First-principles data

formula	space group	case	functional	remark	result	expt.
NiSi2	No. 140	(1 0 0) surface, 5.5 Å film	DFT (PBEsol)	-	surface formation energy 1.4 J m⁻²	-
MnTi2Ca2O8	No. 12	-	PET-OMat-S+D3(BJ) (machine-learned potential)	-	modulus of rigidity (Hill average) 52.83 GPa; E_Hill 139.5 GPa; highest phonon frequency at q = 0 for the cell used in the calculation 669.1 1/cm; energy of mixing ΔE_mix (reference states: Ca2Mn3O8 and Ca2Ti3O8, both in space group C2/m) -4.492 meV per atom; isotropic Poisson ratio (VRH) 0.320; speed of sound (longitudinal, polycrystalline) 7.263 km s⁻¹	-
ε-FeSi	P213	(001) surface, 20.0 Å film	DFT (r2SCAN)	doubtful	⟨d_NN⟩ 2.262 angstrom; distance between the top and bottom atomic planes of the slab 18.39 angstrom; shortest interatomic distance 2.251 angstrom	-
CdTeMoO6	No. 113	-	rev-vdW-DF2	-	atomic volume 14 A^3/atom	volume = 14.07 Å³/atom (293 K, diffraction)
LiNbO2	P63/mmc	-	DFT (r2SCAN)	-	cell length a 2.903 angstrom; c lattice constant 10.44 angstrom	a = 2.906, c = 10.447 Å (hexagonal, X-ray powder diffraction)
AuNiSn	I4/mmm	(001) surface, 12.5 Å film	DFT-LDA	-	density of electronic states g(E) within roughly 0.2 eV on either side of the Fermi level 0.704 states/eV per atom	-
Zr2HfN3	No. 71	(0 0 1) surface, 19.3 Å film	optB86b-vdW	doubtful: it includes the strain energy of another functional's geometry	surface formation energy 2.9 J m⁻²	-
orthorhombic tridymite (SiO2)	No. 20	(1 1 0) surface, 4.4 Å film	HSE06@PBE	-	calculated electronic band gap 7.2 eV	bulk SiO2 (α-quartz, P3121): band gap = 8.9 eV
CSi7	No. 146	Sb_Si defect (site 2 of 3), 1 in 28	DFT (PBEsol)	-	density of electronic states g(E) within roughly 0.4 eV on either side of the Fermi level 0.219 states/eV per atom	-
GaInTe2	No. 166	-	DFT (PBEsol)	-	density of electronic states g(E) within roughly 0.2 eV on either side of the Fermi level 0.424 states/eV per atom; average electron speed at the Fermi level 9.277 10⁵ m/s	-
Ir2TiHfSi4	No. 6	Pt_Ir defect (site 1 of 2), 1 in 8	DFT (r2SCAN)	doubtful: it includes the strain energy of another functional's geometry	ΔE_sub 0.0 eV	-
Mn2STe	No. 160	-	PET-OMat-S (machine-learned potential)	-	modulus of rigidity (Hill average) 6.47 GPa; E_Hill 17.95 GPa; elastic stiffness coefficient c11 37.80 GPa; elastic stiffness coefficient c12 17.74 GPa; elastic stiffness coefficient c13 20.03 GPa; elastic stiffness coefficient c33 50.06 GPa	-
GeTe	-	(11-20)-cut slab, about 13 Å thick	hybrid DFT (HSE06)	-	electron affinity 4.0 eV	-
BiInSe3	R3m	sheet, 1 layer	r²SCAN+D4	doubtful	ionization potential (IP) 6.0 eV	-
Mn2CaGe2	No. 139	(1 0 0) surface, 3.9 Å film	CHGNet 0.3.0 (machine-learned potential)	-	surface formation energy 0.9 J m⁻²	-
VTa2C3	No. 71	(0 1 0) surface, 8.7 Å film	DFT (PBEsol)	-	⟨d_NN⟩ 2.080 angstrom; distance between the top and bottom atomic planes of the slab 6.676 angstrom; shortest interatomic distance 1.968 angstrom	-
GaIn2AsP2	No. 9	(0 1 0) surface, 6.2 Å film	r²SCAN+D3(BJ)	-	ionization potential (IP) 5.4 eV	-
Sb3GaSe4Te2	-	Cl_Se defect (site 1 of 4) in a sheet, 1 in 8	DFT (PBE)	doubtful: the moment doesn't fit the electron count, so bands are partly filled on this k-mesh	net spin magnetic moment per cell 0.556 μ_B; maximum site-projected spin moment 0.098 μ_B	-
NiPdCo	No. 107	-	PET-OMat-S (machine-learned potential)	without LO-TO splitting	highest optical phonon frequency at Γ 258 1/cm	-
TiSrO2Se	No. 99	neutral Ti_Sr defect, 30-atom cell, from the pure elements	SevenNet-0 (machine-learned potential)	-	formation energy E_f 0.7 eV	-
hexagonal graphite (C)	-	neutral V_C defect (site 2 of 2), 48-atom cell, from the pure elements	rev-vdW-DF2	-	formation energy E_f 8.0 eV	-
AgAl	P-6m2	(11-20) surface, 8.8 Å film	PET-OMat-S (machine-learned potential)	-	surface formation energy 0.8 J m⁻²	-
BiLiCl2Br2	No. 65	nanosheet, 3 layers	r²SCAN+rVV10	-	ionization potential (IP) 7.0 eV	-
K2Au3	Immm	-	PET-MAD-S 1.6 (machine-learned potential)	-	atomic volume 27 A^3/atom	volume = 27.04 Å³/atom (diffraction)